Cd2MgZnTe4 (space group I-4) (1 + 1 superlattice) was studied in DFT-PBEsol, where its cell volume per atom equals 32.3 Å^3/atom.
WMoSe$_{2}$S$_{2}$ (space group P3m1) (2:2 superlattice) was studied in GFN1-xTB (tight binding), where its cell volume per atom equals 18.3 Å^3/atom.
Within DFT-PBE, TaGeSi (space group Fdd2) is found to have a cell volume per atom of 15.7 Å^3/atom.
Within DFT-PBEsol, Ru$_{2}$Co$_{2}$Zn$_{2}$SiGe (space group P-4m2) (2:2 superlattice) is found to have a cell volume per atom of 12.0 Å^3/atom.
Within DFT-PBEsol, Ag$_{2}$Se (space group Fm-3m) is found to have a cell volume per atom of 20.8 Å^3/atom. Measurements on Ag2Se (P212121) find a volume of 19.80 Å³/atom (diffraction).
Within MACE-MPA-0 (machine-learned potential), HfSn$_{3}$Se$_{4}$S$_{4}$ (space group R3m) (1:1 superlattice) is found to have a cell volume per atom of 25.9 Å^3/atom.
HfZrTi$_{2}$Si$_{2}$Ge$_{2}$ (space group Pm) (2:2 superlattice) was studied in DFT-PBEsol, where its cell volume per atom equals 16.3 Å^3/atom.
A15 Mo$_{3}$Al (space group Pm-3n) was studied in PET-MAD-S 1.6 (machine-learned potential), where its cell volume per atom equals 15.2 Å^3/atom.
SiGeO4 (space group Pmma) (2 + 2 superlattice) was studied in PET-OMat-S (machine-learned potential), where its cell volume per atom equals 19.2 Å^3/atom.
CoRhNi$_{2}$Cu$_{2}$ (space group P3m1) (2:2 superlattice) was studied in PET-OMat-S (machine-learned potential), where its cell volume per atom equals 11.9 Å^3/atom.
Within r2SCAN+D3(BJ), TaMoS$_{4}$ (space group Cm) is found to have a cell volume per atom of 18.5 Å^3/atom.
Within SevenNet-l3i5 (machine-learned potential), Li2SrTaNbO7 (space group P4/mmm) (2 + 2 superlattice) is found to have a cell volume per atom of 12.3 Å^3/atom.
Within MACE-MPA-0+D3(BJ) (machine-learned potential), CsRbO$_{2}$ (space group Pmmn) (3:3 superlattice) is found to have a cell volume per atom of 24.8 Å^3/atom.
InGaP$_{2}$ (space group Pca2$_{1}$) (2:2 superlattice) was studied in DFT-PBE, where its cell volume per atom equals 23.5 Å^3/atom.
InGaAl4P2As4 (space group Pmm2) (2/2 superlattice) was studied in PET-OMAD-S (machine-learned potential), where its cell volume per atom equals 22.8 Å^3/atom.
SnGeTe2 (space group Cm) was studied in DFT (LDA), where its cell volume per atom equals 28.4 Å^3/atom.
Within PET-OMAD-S (machine-learned potential), HfTiNbN3 (space group P3m1) is found to have a cell volume per atom of 10.4 Å^3/atom.
Within DFT-PBEsol, CrFe (space group P4/nmm) (2:2 superlattice) (remark: not the ground state) is found to have a cell volume per atom of 10.9 Å^3/atom.
Within MACE-MPA-0+D3(BJ) (machine-learned potential), WSeS (space group P-6m2) (4:4 superlattice) is found to have a cell volume per atom of 19.1 Å^3/atom.
TaAs2 (space group I4/mmm) was studied in DFT-PBE, where its cell volume per atom equals 17.0 Å^3/atom.
Within DFT (LDA), HfTiCN (space group P3m1) (3:3 superlattice) is found to have a cell volume per atom of 10.5 Å^3/atom.
Within rev-vdW-DF2, HfSnS$_{2}$Se$_{2}$ (space group P3m1) is found to have a cell volume per atom of 24.4 Å^3/atom.
Ti$_{2}$CuRuNi$_{2}$Al$_{2}$ (space group P4mm) (1:1 superlattice) was studied in DFT-PBE, where its cell volume per atom equals 13.6 Å^3/atom.
TiMoN$_{2}$ (space group P-6m2) was studied in PET-OMat-S (machine-learned potential), where its cell volume per atom equals 9.9 Å^3/atom.